Simulation summary

full-Heusler Ru2TiSi / r²SCAN / orientation-averaged linear expansion coefficient α(300 K) 6.5 10⁻⁶/K / mean coefficient of linear thermal expansion from 300 to 1000 K 7.1 10⁻⁶/K / full-QHA average linear expansion coefficient α at 300 K 6.7 10⁻⁶/K / thermodynamic Gruneisen parameter (300 K) 1.85 / isochoric temperature derivative of pressure at 300 K 5.1 MPa/K / ΔV_ZP/V_static 0.40 % of volume
IrF3 in R-3c / r²SCAN / orientation-averaged linear expansion coefficient α(300 K) 10.8 10⁻⁶/K / full-QHA average linear expansion coefficient α at 300 K 11.3 10⁻⁶/K / thermodynamic Gruneisen parameter (300 K) 0.76 / isochoric temperature derivative of pressure at 300 K 2.1 MPa/K / ΔV_ZP/V_static 0.95 % of volume / V(300 K) 12.27 Å^3/atom [experimental value: volume 12.13 Å³/atom (diffraction)]
LN-type zinc metatitanate / r²SCAN / orientation-averaged linear expansion coefficient α(300 K) 7.8 10⁻⁶/K / mean coefficient of linear thermal expansion from 300 to 1000 K 9.1 10⁻⁶/K / full-QHA average linear expansion coefficient α at 300 K 8.1 10⁻⁶/K / thermodynamic Gruneisen parameter (300 K) 1.40 / isochoric temperature derivative of pressure at 300 K 4.4 MPa/K / ΔV_ZP/V_static 0.68 % of volume
wurtz-kesterite Ag2ZnSiS4 / r²SCAN / orientation-averaged linear expansion coefficient α(300 K) 9.3 10⁻⁶/K / mean coefficient of linear thermal expansion from 300 to 1000 K 10.1 10⁻⁶/K / full-QHA average linear expansion coefficient α at 300 K 9.7 10⁻⁶/K / thermodynamic Gruneisen parameter (300 K) 1.03 / isochoric temperature derivative of pressure at 300 K 1.8 MPa/K / ΔV_ZP/V_static 0.55 % of volume
epsilon-ditungsten carbide / r²SCAN / orientation-averaged linear expansion coefficient α(300 K) 5.5 10⁻⁶/K / mean coefficient of linear thermal expansion from 300 to 1000 K 6.3 10⁻⁶/K / full-QHA average linear expansion coefficient α at 300 K 5.7 10⁻⁶/K / electronic component α_e of the coefficient of thermal expansion 0.1 10⁻⁶/K / thermodynamic Gruneisen parameter (300 K) 2.13 / isochoric temperature derivative of pressure at 300 K 5.7 MPa/K [experimental value: W2C (phase not stated): linear thermal expansion coefficient 5.8 10⁻⁶/K (290 to 543 K)]
zinc-blende beryllium selenide in F-43m / r²SCAN / orientation-averaged linear expansion coefficient α(300 K) 7.7 10⁻⁶/K / mean coefficient of linear thermal expansion from 300 to 1000 K 9.6 10⁻⁶/K / full-QHA average linear expansion coefficient α at 300 K 7.9 10⁻⁶/K / thermodynamic Gruneisen parameter (300 K) 0.94 / isochoric temperature derivative of pressure at 300 K 1.8 MPa/K / ΔV_ZP/V_static 0.91 % of volume
Mg2Rh in I4/mmm / r²SCAN / orientation-averaged linear expansion coefficient α(300 K) 11.3 10⁻⁶/K / mean coefficient of linear thermal expansion from 300 to 1000 K 12.3 10⁻⁶/K / full-QHA average linear expansion coefficient α at 300 K 11.8 10⁻⁶/K / electronic component α_e of the coefficient of thermal expansion 0.1 10⁻⁶/K / thermodynamic Gruneisen parameter (300 K) 0.91 / isochoric temperature derivative of pressure at 300 K 2.0 MPa/K
CaV2O5 in Pmmn / r2SCAN+U / orientation-averaged linear expansion coefficient α(300 K) 9.9 10⁻⁶/K / mean coefficient of linear thermal expansion from 300 to 1000 K 11.3 10⁻⁶/K / full-QHA average linear expansion coefficient α at 300 K 10.2 10⁻⁶/K / thermodynamic Gruneisen parameter (300 K) 0.84 / isochoric temperature derivative of pressure at 300 K 2.0 MPa/K / ΔV_ZP/V_static 0.79 % of volume